We ran r2SCAN meta-GGA on Sr3Pt4Al4 [Cmcm] and found that its D(EF) with spin-orbit interaction is 0.43 per eV per atom.
When W2Ta3 [I4/mmm, tetragonal] is calculated with r2SCAN meta-GGA, the ΔHf is -0.09 eV per atom.
We ran r2SCAN meta-GGA on Bi2NbZr6 [P-62m, hexagonal] and found that its ΔHf is -0.26 eV per atom.
When CoV3(PO4)4 [P1] is calculated with r2SCAN+U, the hole mass along an axis tilted 2° from [110] is 3.4 m_0 and the hole mass along an axis tilted 13° from [1−10] is 11 m_0.
When Ru5NbHf2B2 [P4/mbm, tetragonal] is calculated with r2SCAN meta-GGA, the volume per atom is 13.7 Å3/atom.
We ran r2SCAN+U on MnP2O7 [P21/c] and found that its m* of holes at 8° from the normal to (001) is 2.8 m_0, its hole band mass in a direction inclined at 8° to [100] is 13 m_0 and its hole eff. mass (b direction) is 15 m_0.
We ran r2SCAN meta-GGA on SrAu2Ge2 [P4/nmm] and found that its bulk modulus is 81 GPa.
We ran r2SCAN meta-GGA on Be2BaH6 [C2/c, monoclinic] and found that its conduction-band effective mass is 0.53 m_0.
When Al5Ag3Ca2 [Ibam, orthorhombic] is calculated with r2SCAN meta-GGA, the ratio of absorption cross-section to particle volume for a small sphere suspended in water at wavelengths of 400 to 700 nm is 22 μm²/μm³ and the ratio of absorption cross-section to particle volume for a small sphere suspended in water at wavelengths of 700 to 1350 nm is 5.0 μm²/μm³.
We ran r2SCAN meta-GGA on the 237Np Mössbauer resonance in NpCs4F10 [I4/m, tetragonal] and found that its Np IS vs. NpAl2 is -57 mm/s.
We ran r2SCAN+rVV10 on MgCaP2Se6 [R3, rhombohedral] and found that its C11 is 79.5 GPa, its C12 is 24.2 GPa, its C13 is 7.4 GPa, its C33 is 26.7 GPa, its C44 is 8.5 GPa and its C14 is -0.5 GPa.
When CuRuHf4 [P4/mmm, tetragonal] is calculated with r2SCAN meta-GGA, the L* is 76, the CIELAB a* is 2, the b* is -1 and the C* (CIELAB color) is 2.
We ran r2SCAN+rVV10 on CaHPO3·H2O [P2_1/c, monoclinic] and found that its slope of Eg versus pressure is 133 meV/GPa, its calculated derivative of the band gap with respect to ln V is -6.39 eV, its calculated volume deformation potential of the minimum direct band gap is -6.46 eV and its inverse volume compressibility is 48.0 GPa.
When C18H12Br2 [P2_1/c, monoclinic] is calculated with r2SCAN+rVV10, the shear elastic modulus is 5.0 GPa, the E-modulus is 13.4 GPa, the Poisson's ratio ν is 0.33, the density ρ is 1.90 g/cc, the inverse volume compressibility is 13.1 GPa and the universal elastic anisotropy index is 6.2.
When Mg2La2Sb3 [C2/m, monoclinic] is calculated with r2SCAN+rVV10, the ΔHf is -0.99 eV per atom.
We ran r2SCAN meta-GGA on InCuAg2S4 [I-4, tetragonal] and found that its ΔHf is -0.31 eV per atom.
When CuCe2LiO2Te2 [P-4m2, tetragonal] is calculated with r2SCAN meta-GGA, the ab-plane effective electron mass is 3.6 m_0.
We ran r2SCAN meta-GGA on In2Ni9Eu [P4/mbm, tetragonal] and found that its C11 is 246 GPa, its C12 is 94.5 GPa, its C13 is 97.3 GPa, its C33 is 224 GPa, its C44 is 61.2 GPa and its C66 is 85.4 GPa.
When Al4ZnO7 [C2/c, monoclinic] is calculated with GW (G0W0 from r2SCAN), the calculated minimum direct band gap is 7.24 eV, the quasiparticle residue at the top of the valence band is 0.80, the spectral weight of the quasiparticle peak at the CBM is 0.86, the calculated energy gap including spin-orbit interaction is 7.24 eV and the calculated direct band gap with SOC is 7.24 eV.
When Lu5Rh4Ge10 [P4/mbm] is calculated with r2SCAN meta-GGA, the n(Lu 5d) per atom summed over filled states is 2.2, the occupied Lu 5d band center relative to the Fermi level is -3.18 eV, the n(Lu 4f) per atom summed over filled states is 14, the occupied Lu 4f band center relative to the Fermi level is -5.21 eV, the n(Rh 4d) per atom summed over filled states is 8.4 and the occupied Rh 4d band center relative to the Fermi level is -3.21 eV.
When CsSCN [Pnma, orthorhombic] is calculated with r2SCAN+rVV10, the mean Bader basin volume V_Bader of Cs is 37.2 Å³, the mean Bader basin volume V_Bader of C is 11.1 Å³, the mean Bader basin volume V_Bader of N is 20.7 Å³ and the mean Bader basin volume V_Bader of S is 32.8 Å³.
We ran r2SCAN meta-GGA on CuNi3Y2Si4 [P-4m2, tetragonal] and found that its optical reflectivity R at 450 nm is 42 %, its optical reflectivity R at 550 nm is 43 %, its optical reflectivity R at 633 nm is 48 % and its optical reflectivity R at 650 nm is 50 %.
When PtCaBaO3 [C2/m, monoclinic] is calculated with r2SCAN meta-GGA, the conduction-band effective mass is 0.44 m_0.
Experimentally, SnSr2O4 (I4/mmm) has a bulk modulus of 122 GPa (powder, synchrotron XRD in a diamond anvil cell). When Ruddlesden-Popper SnSr2O4 [I4/mmm, tetragonal] is calculated with r2SCAN meta-GGA, the shear elastic modulus is 72.1 GPa, the E-modulus is 182 GPa, the Poisson's ratio ν is 0.26, the density ρ is 5.72 g/cc, the inverse volume compressibility is 126 GPa and the universal elastic anisotropy index is 0.13.
When InPtRhTi [I-4m2, tetragonal] is calculated with r2SCAN meta-GGA, the g(EF) is 0.23 per eV per atom.
When Ga5Bi3O12 [Ia-3d, cubic] is calculated with r2SCAN meta-GGA, the slope of Eg versus pressure is 19.0 meV/GPa, the calculated derivative of the band gap with respect to ln V is -3.12 eV, the calculated volume deformation potential of the minimum direct band gap is -3.01 eV and the inverse volume compressibility is 165 GPa.
When ZnPd4Mn3 [I4/mmm, tetragonal] is calculated with r2SCAN meta-GGA, the net magnetization is 0.00 μB per atom.
We ran r2SCAN meta-GGA on ReTlNaF6 [P-31c, trigonal] and found that its mean net atomic charge of Na from Bader analysis is 0.91 e, its mean net atomic charge of Tl from Bader analysis is 0.94 e, its mean net atomic charge of Re from Bader analysis is 2.52 e and its mean net atomic charge of F from Bader analysis is -0.73 e.
We ran r2SCAN meta-GGA on AmPdSr2O6 [P2_1/c, monoclinic] and found that its ΔHf is -2.37 eV per atom.
We ran r2SCAN meta-GGA on Fr2Sn(NH2)6 [P-3] and found that its r²SCAN bandgap excluding SOC is 2.91 eV.
When RuZr3 [P4/mmm, tetragonal] is calculated with r2SCAN meta-GGA, the bare intraband plasma frequency ħω_p is 4.75 eV, the minimum principal-axis bare plasma energy ħω_p,min is 3.93 eV, the first (lowest) plasmon energy is 10.20 eV, the solar absorptivity of the opaque material is 40 %, the visible light transmittance of a 10 nm film is 19 % and the hyperbolic window width is 0.00 eV.
When ZnNaCsH4 [P2_1/m, monoclinic] is calculated with r2SCAN meta-GGA, the density of states effective mass for electrons is 0.89 m_0, the 300 K effective density of conduction-band states NC is 2.1e+19 per cm³, the energy separation between the two lowest conduction bands is 0.27 eV, the mh* is 1.7 m_0, the mdh* is 6.2 m_0 and the valence band effective density of states Nv at 300 K is 3.9e+20 per cm³.